Calculations on RbLaO2 [R-3m] (5 GPa) with DFT (LDA) yield a cell volume per atom of 17.8 Å^3/atom. In the lab, RbLaO2 (R-3m) at ambient pressure shows a volume of 19.82 Å³/atom (diffraction).
Calculations on 2H-aluminum nitride (-3% [1-100] uniaxial strain) with PET-MAD-S 1.6 (machine-learned potential) yield a strain energy per atom of 9.603 meV/atom and a uniaxial stress (tension positive) of -9.889 GPa.